DFT results

Crystal, Space group, Case, Theory, Remark, Result, lab value
BaLa2Ir, R-3m, -, vdW-DF-cx, doubtful, mean carrier speed at the Fermi energy 3.005 10⁵ m/s, -
HfSe, P6_3/mmc, -, LDA, doubtful, mean carrier speed at the Fermi energy 4.478 10⁵ m/s, -
AgNiIn2, P3m1, -, rSCAN, doubtful, mean carrier speed at the Fermi energy 6.049 10⁵ m/s, -
Pt2AuAl, P4/mmm, -, LDA, doubtful, mean carrier speed at the Fermi energy 10.22 10⁵ m/s, -
PuGe3, Pm-3m, -, SCAN+rVV10, not the ground state, mean carrier speed at the Fermi energy 2.211 10⁵ m/s; spin polarisation near the Fermi level 65.27 %; maximum spin magnetic moment on a single atom 5.061 μ_B, -
Nb3Al, P4/mmm, -, WC, doubtful, mean carrier speed at the Fermi energy 3.329 10⁵ m/s, -
B2 IrAl, Pm-3m, -, r2SCAN, doubtful, mean carrier speed at the Fermi energy 3.815 10⁵ m/s, -
Rh2CuAl, P2/m, lattice fixed to that of Ni2CuAl, PBEsol, doubtful, mean carrier speed at the Fermi energy 4.884 10⁵ m/s, -
HfPo, P6_3/mmc, -, WC, doubtful, mean carrier speed at the Fermi energy 3.785 10⁵ m/s, -
LiAg3, Pm-3m, -, WC, -, mean carrier speed at the Fermi energy 9.766 10⁵ m/s, -
CrCoPt2, P4/mmm, +1.5% (001) biaxial strain, MGGAC, doubtful, mean carrier speed at the Fermi energy 2.971 10⁵ m/s, -
ZrNbMn2, P4/mmm, -, PBEsol, doubtful, mean carrier speed at the Fermi energy 3.639 10⁵ m/s, -
B2 yttrium antimonide, -, -, PBEsol, doubtful, mean carrier speed at the Fermi energy 3.310 10⁵ m/s, -
ZnBi2, P-3m1, [1-100]–[0001] shear strain: +3.6%, r2SCAN, -, mean carrier speed at the Fermi energy 7.577 10⁵ m/s; shearing stress (τ) 0.348 GPa, -
PuNi3, Pm-3m, -, r2SCAN-L, -, mean carrier speed at the Fermi energy 0.989 10⁵ m/s, -
LiZrPt2, P4/mmm, lattice fixed to that of LiNbPt2, PBEsol, doubtful, mean carrier speed at the Fermi energy 5.846 10⁵ m/s; C33 240.4 GPa, -
HfZrN2, P-6m2, started as P-6m2, optB88-vdW, doubtful, mean carrier speed at the Fermi energy 4.584 10⁵ m/s, -
NiAg3, I4/mmm, -, PBEsol+SOC, -, mean carrier speed at the Fermi energy 5.101 10⁵ m/s, -
indium bismuthide, P-6m2, under uniaxial strain of +2% in the [0001] direction, rev-vdW-DF2, -, mean carrier speed at the Fermi energy 9.177 10⁵ m/s, -
Bi2PS, R-3m, lattice fixed to that of Bi2AsS, N12, -, mean carrier speed at the Fermi energy 8.177 10⁵ m/s, -
AuZn2, Immm, lattice fixed to that of AuAg2, r2SCAN, doubtful, mean carrier speed at the Fermi energy 12.37 10⁵ m/s, -
L12 Fe3Pt, Pm-3m, "+4.5% uniaxial strain along [110], other dimensions held", r2SCAN, -, mean carrier speed at the Fermi energy 3.084 10⁵ m/s; spin polarisation near the Fermi level -76.66 %; maximum spin magnetic moment on a single atom 3.115 μ_B; uniaxial stress σ (positive in tension) 6.998 GPa, unstrained Fe3Pt (Pm-3m): ordered moment 2.7 μB (for Fe)
TaW2Cu, Fm-3m, -, PBEsol, -, mean carrier speed at the Fermi energy 2.472 10⁵ m/s; C11 231.7 GPa; C12 246.6 GPa; C44 103.5 GPa, -
SrLiSn, P-6m2, -, LDA, doubtful, mean carrier speed at the Fermi energy 7.108 10⁵ m/s, -